First-principles data

According to DFT-PBEsol, CsCl-type PdHf has a formation energy of -0.63 eV/atom. Experimentally, PdHf (Cmcm) has a formation enthalpy of -134.8 kJ/mol (high-temperature mixing calorimetry at 1400 K). At the PET-OMat-S (machine-learned potential) level, CdSnSSe (R3m, no. 160) shows a formation energy of -0.41 eV/atom. According to WC, NiPdCoSi6 (Imm2, no. 44) (remark: doubtful: it includes the strain energy of another functional's geometry) has a formation energy of -0.44 eV/atom. According to DFT-PBE, GaCsBrF2 (Imm2, no. 44) has a formation energy of -2.09 eV/atom. According to r2SCAN+D3(BJ), Ca2TiSiO6 (Fm-3m) has a formation energy of -3.35 eV/atom. At the optB86b-vdW level, Nb2TaSbO10 (Pm, no. 6) (remark: doubtful: it includes the strain energy of another functional's geometry) shows a formation energy of -2.52 eV/atom. At the SCAN level, GeTi2C2Sn (P3m1) (remark: doubtful: it includes the strain energy of another functional's geometry) shows a formation energy of 0.17 eV/atom. According to MACE-MPA-0 (machine-learned potential), C2Ge5Si5 (Pm, no. 6) has a formation energy of 0.31 eV/atom. At the DFT-PBE level, ScInN2 (P3m1) shows a formation energy of -0.78 eV/atom. According to DFT-r2SCAN, Nb5HfN6 (R32, no. 155) has a formation energy of -1.45 eV/atom. According to DFT-PBE, AuAsS (Pnma, no. 62) has a formation energy of 0.03 eV/atom. According to DFT-PBEsol, NbV2TiO8 (C2/m, no. 12) (remark: doubtful: it includes the strain energy of another functional's geometry) has a formation energy of -2.83 eV/atom. At the AM05 level, Co2Cu2InAl (P-6m2) (remark: doubtful: it includes the strain energy of another functional's geometry) shows a formation energy of 0.03 eV/atom. At the DFT (LDA) level, Al3PAs2 (Imm2, no. 44) shows a formation energy of -0.54 eV/atom. At the PET-OMAD-S (machine-learned potential) level, InAuSTe (R3m, no. 160) shows a formation energy of -0.16 eV/atom. According to DFT-PBEsol, dichromium tritelluride (R-3, no. 148) has a formation energy of -0.15 eV/atom. According to DFT-r2SCAN, Sn4S7Se (R3m, no. 160) (remark: doubtful: it includes the strain energy of another functional's geometry) has a formation energy of -0.48 eV/atom. According to DFT-PBE, Mg3S2Te (P3m1) has a formation energy of -1.19 eV/atom. At the SCAN level, SnSiO4 (Cmmm, no. 65) shows a formation energy of -2.31 eV/atom. According to DFT-PBEsol, Sn3GeO8 (Pmmm) has a formation energy of -1.73 eV/atom. According to DFT-PBEsol, w-aluminium nitride has a formation energy of -1.47 eV/atom. When it is measured, the formation enthalpy is -318.4 kJ/mol, or -1.65 eV/atom (wurtzite, 300 K). According to PET-OMat-S+D3(BJ) (machine-learned potential), Al3BN4 (Cmc2_1, no. 36) has a formation energy of -1.32 eV/atom. According to DFT-r2SCAN, HfSi2GeO8 (P-1, no. 2) has a formation energy of -2.79 eV/atom. At the DFT-PBE level, Mn2CoNi (P4/mmm) (remark: doubtful: it includes the strain energy of another functional's geometry) shows a formation energy of -0.10 eV/atom.